{"compound": "Zn3BeSe4", "space_group": "I-42m", "system": "(110) surface", "method": "r²SCAN+rVV10", "surface energy [J/m²]": 0.59}
{"compound": "(100)-oriented rock-salt YbTe surface", "method": "r²SCAN+rVV10", "surface energy [J/m²]": 0.57}
{"compound": "TiO2-OI", "space_group": "Pbca, No. 61", "method": "HSE", "magnetic moment [μB per atom]": 0.00}
{"compound": "CdSiSb2", "space_group": "I-42d", "system": "temperature: 300", "method": "r²SCAN", "lattice thermal conductivity in its best direction at 300 K by the Boltzmann equation in r2SCAN [W/(m K)]": 6.40, "mean lattice thermal conductivity with one isotope of each element at 300 K by the Boltzmann equation in r2SCAN [W/(m K)]": 6.31, "share of the heat-carrying phonons' scattering that is by four-phonon collisions at 300 K by the Boltzmann equation in r2SCAN [%]": 17.7, "free path beyond which half of the heat is carried at 300 K by the Boltzmann equation in r2SCAN [nm]": 190.1, "lattice thermal conductivity along a at 300 K by the Boltzmann equation in r2SCAN [W/(m K)]": 6.40, "lattice thermal conductivity along b at 300 K by the Boltzmann equation in r2SCAN [W/(m K)]": 6.40}
{"compound": "tetragonal MgVSiO4", "space_group": "P4_122, No. 91", "method": "Boltzmann equation in r²SCAN+U", "share of the lattice thermal conductivity that is tunnelling between modes at 300 K by the Boltzmann equation in r2SCAN+U [%]": 3.00, "mean width of the phonons, as a share of their frequency, at 300 K by the Boltzmann equation in r2SCAN+U [%]": 0.80}
{"compound": "dimorphite (As4S3)", "space_group": "Pnma, No. 62", "measured": "volume = 26.08 Å³/atom (diffraction)", "method": "r²SCAN+rVV10", "volume [Å³ per atom]": 26.3}
{"compound": "trigonal Zr4B2C2O", "space_group": "P-3m1, No. 164", "method": "GGA-PBEsol", "bulk modulus [GPa]": 228}
{"compound": "LiGaAlSiSb", "space_group": "R3m", "method": "r²SCAN with the gap of HSE06, with independent particles", "film's extinction coefficient k at 365 nm": 2.28, "film's refractive index n at 365 nm": 4.74}
{"compound": "(0001)-oriented hexagonal NaPd3HgPb4 surface", "space_group": "P6/mmm, No. 191", "method": "r²SCAN", "surface energy [J/m²]": 0.23}
{"compound": "hexagonal Li5RhIr4", "space_group": "P-6m2, No. 187", "method": "r²SCAN+rVV10", "formation energy [eV per atom]": -0.19}
{"compound": "monoclinic BiSnSe3", "space_group": "P2_1/m, No. 11", "method": "r²SCAN+rVV10", "volume [Å³ per atom]": 28.6}
{"compound": "orthorhombic WPt", "space_group": "Pmma, No. 51", "method": "r²SCAN+rVV10", "density [g/cm³]": 20.81, "energy above competing phases [meV/atom]": 16, "cohesive energy [eV/atom]": 7.51, "states at Fermi level [per eV per atom]": 0.59}